{"compound": "Nb2Co4GaGe", "space_group": "P4/mmm, No. 123", "method": "r²SCAN", "mean atomic volume [Å³/atom]": 13}
{"compound": "LiPd2F5", "space_group": "P21/m, No. 11", "method": "r²SCAN", "mean atomic volume [Å³/atom]": 14}
{"compound": "CuMnO2", "space_group": "C2/m", "method": "r²SCAN+U", "mean atomic volume [Å³/atom]": 12, "measured": "volume = 11.38 Å³/atom (diffraction)"}
{"compound": "AgZnVO4", "space_group": "Pc, No. 7", "method": "r²SCAN", "mean atomic volume [Å³/atom]": 15}
{"compound": "ordered K1.6Na0.4S", "space_group": "I4/m, No. 87", "method": "r²SCAN", "mean atomic volume [Å³/atom]": 32}
{"compound": "delafossite copper(I) ferrite", "method": "r²SCAN", "mean atomic volume [Å³/atom]": 11, "measured": "volume = 11.41 Å³/atom (diffraction)"}
{"compound": "Cs4Cr3Cl12", "space_group": "Cm, No. 8", "method": "r²SCAN+U", "mean atomic volume [Å³/atom]": 28}
{"compound": "KAuO2", "space_group": "Cmce", "method": "r²SCANh", "mean atomic volume [Å³/atom]": 16, "measured": "KAuO2 (Pmmm): volume = 15.75 Å³/atom (diffraction)"}
{"compound": "CuGe2P3", "space_group": "Cc, No. 9", "method": "r²SCAN", "mean atomic volume [Å³/atom]": 19}
{"compound": "Cr2Si2O7", "space_group": "P-31m", "method": "r²SCAN+U", "mean atomic volume [Å³/atom]": 12}
{"compound": "La2Ti3O9", "space_group": "I4mm, No. 107", "method": "r²SCAN+U", "mean atomic volume [Å³/atom]": 13}
{"compound": "ThP2", "space_group": "I4mm, No. 107", "method": "r²SCAN", "mean atomic volume [Å³/atom]": 23}
{"compound": "LuZr5Ga4", "space_group": "P4/m", "method": "r²SCAN", "mean atomic volume [Å³/atom]": 20}
{"compound": "GeWO3", "space_group": "C2/m, No. 12", "method": "r²SCAN+rVV10", "mean atomic volume [Å³/atom]": 13}
{"compound": "Na3Fe2PdO6", "space_group": "C2/m, No. 12", "method": "r²SCAN+U", "mean atomic volume [Å³/atom]": 11}
{"compound": "ThCr2Si2-type BaRu2As2", "method": "GGA-PBE", "mean atomic volume [Å³/atom]": 22}